compound & symmetry & system & functional & remark & result & expt. \\
\hline
Sc$_{3}$S$_{2}$ & R$\bar{3}$m & +2.4% uniaxial strain parallel to [0001] & WC & - & theoretical band-gap energy 0.0 eV & - \\
K$_{2}$Cs$_{2}$OAt$_{2}$ & I4/mmm & - & HSE12s+SOC & - & theoretical band-gap energy 2.4 eV & - \\
Mg$_{2}$SiO$_{4}$ (magnesium orthosilicate) & Cmc2$_{1}$ & - & GGA-PBEsol & without LO-TO splitting & highest Γ-point phonon frequency 875 cm⁻¹ & Mg2SiO4 (spinel, Fd-3m): highest zone-centre phonon = 837 cm⁻¹ (powder, micro-Raman) \\
NbLaBa$_{2}$O$_{6}$ & C2/m & +1% uniaxial strain parallel to [010] & r²SCAN & - & strain-induced change in total energy 0.702 meV per atom; uniaxial normal stress (compression negative) 1.385 GPa & - \\